{"compound": "antifluorite Na2S", "method": "DFT (LDA)", "V/N [Å3/atom]": 21.7, "experiment": "volume = 23.39 Å³/atom (diffraction)"}
{"compound": "CdI2-type TiCl2", "method": "r²SCAN+rVV10", "V/N [Å3/atom]": 21.7}
{"compound": "perovskite YTiO3", "space_group": "Pnma", "method": "BLYP", "remark": "without LO-TO splitting", "highest Γ-point phonon frequency [cm-1]": 498, "experiment": "highest zone-centre phonon = 650 cm⁻¹ (single crystal, 80 K, polarized Raman scattering)"}
{"compound": "perovskite NaMnF3", "method": "vdW-DF2", "polycrystalline shear modulus G [GPa]": 24.9, "Young's modulus (isotropic average) [GPa]": 66.0, "orientation-averaged Poisson's ratio": 0.324, "second-order elastic constant C11 [GPa]": 112, "second-order elastic constant C12 [GPa]": 43.9, "second-order elastic constant C13 [GPa]": 50.6}
{"compound": "rhombohedral NdAlO3", "method": "PBE0", "remark": "4f levels left out", "calculated direct gap E_g^dir [eV]": 6.61}
{"compound": "V2CAs MAX phase", "method": "RPBE", "formation enthalpy [eV per atom]": -0.49}
{"compound": "zinc-blende AgI", "method": "revPBE", "V/N [Å3/atom]": 38.4, "experiment": "volume = 34.31 Å³/atom (diffraction)"}
{"compound": "monoclinic LaPO4", "space_group": "P2_1/c, no. 14", "system": "r2SCAN-optimized structure", "method": "diffusion Monte Carlo", "energy of cohesion [eV per atom]": 6.52}
{"compound": "defect stannite HgIn2Te4", "method": "rVV10", "second-order elastic constant C33 [GPa]": 37.1, "second-order elastic constant C44 [GPa]": 16.7, "second-order elastic constant C66 [GPa]": 22.5, "experiment": "C33 = 44.7 GPa (defect stannite, single crystal, 77 K, ultrasonic), C44 = 21.4 GPa (defect stannite, single crystal, 77 K or room temperature, ultrasonic pulse superposition), C66 = 24.1 GPa (defect stannite, single crystal, 77 K, ultrasonic)"}
{"compound": "monoclinic K2SiO3", "space_group": "P2_1/c, no. 14", "method": "MS2", "V/N [Å3/atom]": 16.7, "experiment": "volume = 16.80 Å³/atom (diffraction)"}
{"compound": "hexagonal Bi3(TeO6)(BO3)", "space_group": "P6_3, no. 173", "method": "BLYP", "length of lattice vector a [Å]": 9.112, "c lattice constant [Å]": 5.944, "experiment": "a = 8.751, c = 5.898 Å (293 K, diffraction)"}
{"compound": "NaCl-type SrTe", "method": "r²SCAN+rVV10", "second-order elastic constant C33 [GPa]": 89.0, "second-order elastic constant C44 [GPa]": 16.3, "second-order elastic constant C66 [GPa]": 16.3}
{"compound": "tetragonal Re2Al", "space_group": "I4/mmm, no. 139", "method": "r²SCAN+D4", "formation enthalpy [eV per atom]": -0.31}
{"compound": "B20 MnSi", "space_group": "P2_13, no. 198", "method": "rev-vdW-DF2", "net magnetization [μB per atom]": 0.47, "experiment": "saturation moment per atom = 0.2 μB (below Curie temperature)"}
{"compound": "Tl2SeO4", "space_group": "Pnma", "method": "RPBE", "remark": "it relaxed far from the starting structure", "length of lattice vector a [Å]": 8.222, "b [Å]": 6.137, "c lattice constant [Å]": 15.685, "experiment": "a = 7.927, b = 6.086, c = 10.934 Å (291 K, diffraction, on the paper's own axes)"}
{"compound": "skutterudite CoAs3", "space_group": "Im-3", "method": "HSEsol", "second-order elastic constant C33 [GPa]": 301, "second-order elastic constant C44 [GPa]": 97.7, "second-order elastic constant C66 [GPa]": 97.7}
{"compound": "tetragonal EuIrGe3", "space_group": "I4mm, no. 107", "method": "revPBE", "V/N [Å3/atom]": 20.5}
{"compound": "rutile-type IrO2", "method": "BLYP", "length of lattice vector a [Å]": 4.590, "c lattice constant [Å]": 3.214, "experiment": "a = 4.49, c = 3.14 Å (rutile)"}
{"compound": "orthorhombic HgCl2", "space_group": "Pnma, no. 62", "method": "BEEF-vdW", "remark": "it relaxed far from the starting structure", "formation enthalpy [eV per atom]": -0.70, "experiment": "formation enthalpy = -53.4 kcal/mol (291 K)"}
{"compound": "Na2CdSnS4", "space_group": "C2", "method": "DFT (LDA)", "formation enthalpy [eV per atom]": -0.79}
{"compound": "CdSiP2 chalcopyrite", "method": "r²SCAN+D4", "NAC-corrected ω_max at Γ [cm-1]": 510}
{"compound": "cubic PdGa", "space_group": "P2_13, no. 198", "method": "r²SCAN-L", "V/N [Å3/atom]": 15.2, "experiment": "volume = 14.68 Å³/atom (295 K, diffraction)"}
{"compound": "matlockite-type PbBrF", "method": "PBE+D3", "formation enthalpy [eV per atom]": -1.69}
{"compound": "monoclinic In6S7", "space_group": "P2_1/m, no. 11", "method": "revTPSS", "formation enthalpy [eV per atom]": -0.55}